DFT results

Experiment gives unstrained AlSb (cubic, F-43m) an electronic permittivity of 10.2. DFT-PBEsol gives wurtzite AlSb (P63mc) (-2.25% biaxial strain in the (10-10) plane) (remark: doubtful) a one-third of the trace of the high-frequency dielectric tensor of 11.59. SCAN gives IrO2 (P42/mnm) (+1.5% biaxial strain in the (110) plane) a N(E) within ~0.2 eV of EF of 0.503 states/eV per atom. DFT-PBE predicts that La2ScTiO6 (#123) has a volume of 13.0 Å³ per atom. DFT-PBEsol gives tetragonal ZrOS (P4/nmm) (-1.2% biaxial strain in the (110) plane) an orientationally averaged effective hole mass (harmonic average) of 0.464 m₀, an E_strain of 4.504 meV atom⁻¹ and a mean biaxial stress (tension positive) of -4.569 GPa. DFT-PBE predicts that molybdenum borocarbide (#119) (+2% (001) biaxial strain) has a N(E) within ~0.2 eV of EF of 0.476 states/eV per atom. Experimentally, AgBr (Fm-3m) has a static permittivity of 12.2 (293 K). DFT-PBEsol gives wurtzite silver bromide (remark: doubtful) a static εr of 7.1. DFT-HSE06 predicts that lithium oxide (#224) has a computed smallest valence-to-conduction band gap at the same k-point of 4.728 eV. Experimentally, AlTaO4 (C2/m) at ambient pressure has a volume of 11.73 Å³/atom (diffraction). SevenNet-l3i5 (machine-learned potential) predicts that aluminum tantalate (#115) (at 2.5 GPa) has a volume of 9.9 Å³ per atom. In the lab, unstrained Au (Fm-3m) shows a volume of 16.88 Å³/atom (293 K, diffraction). DFT-PBEsol gives 4H-gold (-1.5% uniaxial strain parallel to [0001]) a volume of 17.3 Å³ per atom. bond-order (force field) predicts that ordered CdSe0.75Te0.25 (#8) (applied [010]–[100] shear of +2.25%) has an E_strain of 0.679 meV atom⁻¹ and a shear stress σs of 0.350 GPa. DFT-PBEsol predicts that layered lithium niobite (-1.2% uniaxial strain parallel to [0001]) has a ⟨ε⊥⟩ of 0.099 %. PBE0 gives BaHfGe2O7 (#74) a computed smallest valence-to-conduction band gap at the same k-point of 4.657 eV. In the lab, Pt (Fm-3m) at ambient pressure shows a melting point of 1755 °C (approximate). DFT-r2SCAN predicts that Pt (Fm-3m) (at 12 GPa) has a N(E) within ~0.2 eV of EF of 1.650 states/eV per atom, a Fermi-surface average of vF of 4.610 10⁵ m/s and a melting temperature Tm of 2194 K. HSE03 gives CuAlC2O6 (#148) (-1.5% (0001) biaxial strain) a computed smallest valence-to-conduction band gap at the same k-point of 3.143 eV. DFT (LDA) predicts that CuAu-I ordered In0.5Ga0.5As has a volume of 24.7 Å³ per atom. vdW-DF-C09 predicts that ordered Sn0.3Ge0.4Si0.3 (#8) (+1% (11-20) biaxial strain) has a volume of 26.2 Å³ per atom.